Within SevenNet-l3i5 (machine-learned potential), SrAuSb (space group P-6m2) is found to have a volume per atom of 29.5 Å³/atom. Experiment gives SrAuSb (P63/mmc) a volume of 27.40 Å³/atom (diffraction).
Ba2MgCd3Ge4 (space group C222) (+1% biaxial strain in the (001) plane) was studied in vdW-DF-C09 (remark: doubtful), where its DOS within ~0.2 eV of E<sub>F</sub> equals 0.356 states/eV per atom.
Within r2SCAN, Al<sub>7</sub>GaAs<sub>8</sub> (space group P3m1, trigonal) is found to have a computed band-gap energy of 1.70 eV.
Hg<sub>3</sub>K<sub>6</sub>O (space group C2/m, monoclinic) was studied in HSE06, where its volume per atom equals 39.5 Å³/atom.
Ti8Fe3Ni (space group P422) was studied in HSEsol, where its DOS within ~0.4 eV of E<sub>F</sub> equals 0.599 states/eV per atom.
Ga2NAs (space group P3m1) was studied in r2SCAN, where its 300 K lattice-scattering resistivity in the basal plane equals 38.77 micro-ohm cm, its c-axis electron-phonon resistivity at 300 K equals 63.03 micro-ohm cm, its λ<sub>ep</sub> equals 0.243 and its electron MFP at 300 K equals 14.62 nm.
Au<sub>2</sub>Ti (space group I4/mmm, tetragonal) (uniaxially strained by +2.4% along [100]) was studied in LDA, where its computed band-gap energy equals 0.00 eV.
Within HISS, Mn6InGaC2 (space group Fm-3m) (-2% uniaxial strain along [001]) is found to have a magnetization M of 2.40 μ_B/atom.
Mg<sub>4</sub>SeTe<sub>3</sub> (space group R3m, rhombohedral) (-0.8% (0001) biaxial strain) was studied in r2SCAN, where its static dielectric constant ε<sub>0</sub> equals 7.2.
SrAg2GaGe (space group Imm2) was studied in optB86b-vdW, where its DOS within ~0.2 eV of E<sub>F</sub> equals 0.385 states/eV per atom.
Within r2SCAN, ZnMg<sub>2</sub>O<sub>3</sub> (space group P-6m2, hexagonal) (-1% (0001) biaxial strain) is found to have a lattice strain Δd/d<sub>0</sub> of the (0001) planes of 0.844 %.
Within PBEsol, ZnPt<sub>2</sub>La<sub>2</sub> (space group C2/m, monoclinic) is found to have a volume per atom of 22.0 Å³/atom.
Within PBEsol, RuMoHf<sub>2</sub> (space group P4/mmm, tetragonal) is found to have a minimum optical phonon frequency ω<sub>min</sub> at the Γ point (imaginary modes negative) of 97.27 1/cm, a 300 K lattice-scattering resistivity in the basal plane of 9.251 micro-ohm cm, a c-axis electron-phonon resistivity at 300 K of 10.29 micro-ohm cm, a λ<sub>ep</sub> of 0.389 and an electron MFP at 300 K of 8.685 nm.
Within TASK, IrNbSi (space group F-43m, cubic) is found to have an electron band mass of 0.23 m_e.
Within r2SCAN, AlGa<sub>3</sub>N<sub>3</sub>Sb (space group Cm, monoclinic) is found to have a minimum optical phonon frequency ω<sub>min</sub> at the Γ point (imaginary modes negative) of 115.4 1/cm.
Within r2SCAN, InTlFr<sub>2</sub>Br<sub>6</sub> (space group Fm-3m, cubic) is found to have a lattice constant a of 11.67 angstrom, a volumetric mass density of 5.207 g/cm3 and a ⟨d<sub>NN</sub>⟩ of 3.024 angstrom.